Calculated properties

* S₂SeZn₃ [P31m, #157]: DFT (PBEsol) V/N 20.3 Å3/atom
* α-CsCl [Pm-3m]: DFT (PBEsol) (remark: without LO-TO splitting) highest phonon wavenumber at q = 0 (without LO–TO splitting) 94 cm^-1 [lab value: CsCl (Pm-3m): highest zone-centre phonon = 101 cm⁻¹ (film, far-infrared transmission)]
* CoHfPt₆ [P4/mmm, #123]: vdW-DF-cx magnetic moment per atom 0.00 μB per atom
* La3Al [Pm-3m]: DFT (PBEsol) V/N 29.3 Å3/atom
* CoFe₂Ni₂Pt₃ [Pmm2, #25], (001) biaxial strain, ε = +1.5%: DFT (PBEsol) (remark: doubtful) magnetic moment per atom 1.27 μB per atom
* O₄SiTi [R3̄m, #166]: SevenNet-0+D3(BJ) (machine-learned potential) single-crystal elastic constant C44 20.33 GPa, VRH Poisson's ratio 0.385, longitudinal sound speed in the polycrystalline material 8.962 km s⁻¹, polycrystalline shear wave velocity 3.873 km s⁻¹, θ_D from elastic constants 476.4 K
* BIn₂OTi₄ [P3̄m1, #164]: AM05 (remark: doubtful: it includes the strain energy of another functional's geometry) ΔH_f -0.93 eV/atom
* GeO₈Si₂Sn [Imm2, #44]: DFT (PBEsol) electron effective mass 0.31 m_0
* S₄TiZr [P3m1, #156], ε_[112̄0] = -1.5%, uniaxial: WC calculated smallest direct gap 0.357 eV
* AlGaIn₂N₄ [P3m1, #156], P3m1-type order, 10% pairs of dissimilar atoms: DFT (PBEsol) E_rel (reference: P3m1 ordering, 40% unlike pairs) 2.220 meV per atom
* HfN₂W [P3m1, #156]: SevenNet-0 (machine-learned potential) bulk modulus B_0 336 GPa
* LuNbO₄ [P2₁, #4]: DFT (PBEsol) density 7.981 g/cc, average nearest-neighbour interatomic distance 2.013 Å, a 5.114 Å, length of lattice vector b 5.149 Å, c-axis lattice parameter 5.309 Å, ∠(a, c) of the conventional cell 98.85 °